First-principles data

crystal & symmetry & system & theory & atomic volume [Å³ per atom] & measured \\
\hline
Ga$_5$AlP$_5$As & No. 8 & biaxially strained by +1% in the (001) plane & DFT (LDA) & 20.5 & - \\
TiAu2 & I4/mmm & - & DFT-r2SCAN & 16.9 & volume = 16.74 Å³/atom (diffraction) \\